B4P2AsSb (space group Cm)
functional: GFN1-xTB (tight binding)
V/N: 13.3 A^3/atom

gallium vanadium nitride Ga3V3N8 (space group P-6), -1.6% uniaxial strain along [11-20]
functional: DFT-r2SCAN
V/N: 12.8 A^3/atom

tungsten molybdenum sulfide WMoS4 (space group Pm), +1.5% biaxial strain in the (001) plane
functional: MACE-MPA-0+D3(BJ) (machine-learned potential)
V/N: 18.1 A^3/atom

lutetium indium gallium oxide LuInGa2O6 (space group P-3m1)
functional: DFT-PBEsol
V/N: 11.6 A^3/atom

Si2SeCTe5 (space group P3m1)
functional: rev-vdW-DF2
V/N: 24.6 A^3/atom

WCo2 (space group P-3m1)
functional: DFT (LDA)
V/N: 11.7 A^3/atom

ilmenite-type manganese metastannate
functional: PBE+U
V/N: 12.6 A^3/atom
experiment: volume 12.02 Å³/atom (diffraction)

Re2Mo2SSe7 (space group P3m1)
functional: PBE+D3(BJ)
V/N: 19.0 A^3/atom

trigonal selenium, +1% biaxial strain in the (0001) plane
functional: PBE+D3
V/N: 26.4 A^3/atom
experiment: unstrained Se (P3121): volume 27.26 Å³/atom (diffraction)

LiScS2 (space group R-3m), -1% biaxial strain in the (0001) plane
functional: PBE+D3(BJ)-ATM
V/N: 16.9 A^3/atom

zinc tin oxide ZnSn5O6 (space group Cm), at 10 GPa
functional: r2SCAN+D3(BJ)
V/N: 14.3 A^3/atom

tausonite (strontium titanate), -2.4% uniaxial strain along [110]
functional: MACE-MPA-0 (machine-learned potential)
V/N: 12.1 A^3/atom
experiment: unstrained SrTiO3 (Pm-3m): volume 11.91 Å³/atom (diffraction)

lead germanide PbGe (space group R-3m)
functional: PET-MAD-S 1.6 (machine-learned potential)
V/N: 29.0 A^3/atom

cubic cobalt hexafluorozirconate
functional: DFT-PBE
remark: not the ground state
V/N: 16.8 A^3/atom
experiment: volume 15.93 Å³/atom (diffraction)

tungsten trioxide (WO3) (space group Pm-3m), -2.4% uniaxial strain along [111]
functional: DFT-r2SCAN
V/N: 13.7 A^3/atom
experiment: unstrained WO3 (P21/c): volume 13.22 Å³/atom (diffraction)

WBa2TeO8 (space group I-4)
functional: SevenNet-0 (machine-learned potential)
V/N: 17.7 A^3/atom

V-Mn compound V3Mn (space group Cmmm), +2.4% uniaxial strain along [001]
functional: PET-OMAD-S (machine-learned potential)
V/N: 12.2 A^3/atom

barium zirconium lead oxide Ba2ZrPbO6 (space group I4/m)
functional: SevenNet-0 (machine-learned potential)
V/N: 15.8 A^3/atom

SnGeSi6 (space group Pm), +0.75% uniaxial strain along [010]
functional: DFT-PBEsol
V/N: 22.0 A^3/atom

CuCoNi2Al4 (space group Pmmm)
functional: DFT-PBEsol
V/N: 11.9 A^3/atom

magnesium zinc oxide MgZnO2 (space group I-42d)
functional: SevenNet-l3i5 (machine-learned potential)
V/N: 12.9 A^3/atom

GaIn3Se2S2 (space group R3m)
functional: PBE+D3(BJ)
V/N: 26.4 A^3/atom

magnesium yttrium oxide MgY2O4 (space group I4/mmm)
functional: DFT-PBEsol
V/N: 11.8 A^3/atom

copper bismuth indium selenide CuBi2InSe5 (space group P3m1)
functional: PBE+D3(BJ)
V/N: 24.5 A^3/atom

half-Heusler HfPtGe (space group F-43m)
functional: DFT (LDA)
V/N: 18.6 A^3/atom

defect chalcopyrite Al2HgTe4
functional: DFT-r2SCAN
V/N: 33.0 A^3/atom

tantalum pentoxide (Ta2O5) (space group Cmmm), -3.6% biaxial strain in the (001) plane
functional: DFT (LDA)
V/N: 12.5 A^3/atom
experiment: unstrained Ta2O5 (Pmmm): volume 12.73 Å³/atom (diffraction)

LiF2H (space group R-3m)
functional: PBE+D3(BJ)
V/N: 8.5 A^3/atom

titanium platinum silicide TiPtSi2 (space group Pmn2_1)
functional: DFT-PBE
V/N: 15.5 A^3/atom

MoW3GeSi7 (space group Amm2)
functional: DFT-PBE
V/N: 13.9 A^3/atom

HfSi3O8 (space group P3m1)
functional: DFT-r2SCAN
V/N: 19.6 A^3/atom

magnesium zinc oxide MgZn3O4 (space group P3m1), +1.2% biaxial strain in the (11-20) plane
functional: PET-OMat-S (machine-learned potential)
V/N: 12.5 A^3/atom